Computed values

L12 NbRu$_3$ [Pm$\bar{3}$m]; MACE-MPA-0 (machine-learned potential); lowest optical phonon at the zone centre (negative if imaginary): 65.49 cm⁻¹
Sc$_4$In$_3$N$_7$ [R$\bar{3}$m]; DFT-PBEsol; mean electron mass: 0.38 electron masses
Al3P2As [P3m1]; GFN1-xTB (tight binding); shear modulus (Hill average): 34.53 GPa; Young's modulus (Hill average): 88.83 GPa; elastic constant C11: 123.6 GPa; elastic constant C12: 46.45 GPa; elastic constant C13: 38.02 GPa; elastic constant C33: 131.4 GPa
Ba$_2$CN$_2$Cl$_2$ [C2/m]; HSE06+BSE; binding energy of the lowest direct exciton: 1.277 eV; energy of the lowest bright exciton: 4.638 eV; refractive index at 589 nm with excitons: 1.901
Fe6ZnGe [P4/mmm]; BEEF-vdW; net moment: 1.76 μB per atom
ordered CdGe$_{0.5}$Si$_{0.5}$As$_2$ [I$\bar{4}$], P = 3 GPa; HISS; volume: 23.3 Å³ per atom
ordered Sc$_{0.25}$In$_{0.25}$Al$_{0.5}$N [I$\bar{4}$]; TPSS (remark: doubtful: it includes the strain energy of another functional's geometry); energy of formation: -1.08 eV per atom
ordered BaS$_{0.5}$Te$_{0.5}$ [R3m]; DFT-PBEsol; elastic constant C11: 26.67 GPa; elastic constant C12: 20.62 GPa; elastic constant C13: 20.56 GPa; elastic constant C33: 38.63 GPa; elastic constant C44: -1.18 GPa
hexagonal ZnTe [P6$_3$mc], biaxially strained by +3% in the (11$\bar{2}$0) plane, cell otherwise fixed; hybrid DFT (HSE06); mean distance to the nearest neighbour: 2.701 Å; shortest distance from Zn to its first shell of neighbours: 2.701 Å; longest distance from Zn to its first shell of neighbours: 2.737 Å
Ta$_2$Ru [P$\bar{3}$m1]; DFT-PBEsol; resistivity from phonons at 300 K (in the basal plane): 13.46 μΩ cm; resistivity from phonons at 300 K (along c): 11.86 μΩ cm; electron-phonon coupling constant λ: 0.302; electrons' mean free path at 300 K: 12.68 nm
delafossite AgAlO2 [R-3m], +1.5% shear strain between [0001] and [11-20]; SG4; calculated band gap: 1.49 eV [observed: unstrained AgAlO2 (3-layer polytype, R-3m): band gap = 3.2 eV (powder, diffuse reflectance)]
Rb$_3$YBr$_6$ [R$\bar{3}$]; HSE03; calculated band gap: 5.36 eV
BaZnBO$_3$F [P$\bar{6}$], biaxially strained by +3% in the (11$\bar{2}$0) plane, cell otherwise fixed; DFT (r2SCAN); energy relative to the unstrained cell: 14.00 meV/atom; mean in-plane stress, positive in tension: 5.065 GPa
ordered Sc$_{0.2}$In$_{0.6}$Al$_{0.2}$N [R3m]; r²SCAN+D3(BJ); lowest optical phonon at the zone centre (negative if imaginary): 54.76 cm⁻¹
Ta$_3$HfV$_2$C$_6$ [P4mm]; PET-OMat-S (machine-learned potential); energy of formation: -0.60 eV per atom
CaSi$_3$Ge [Fmm2]; mBEEF; density of states within about 0.2 eV of the Fermi level: 0.314 states/eV per atom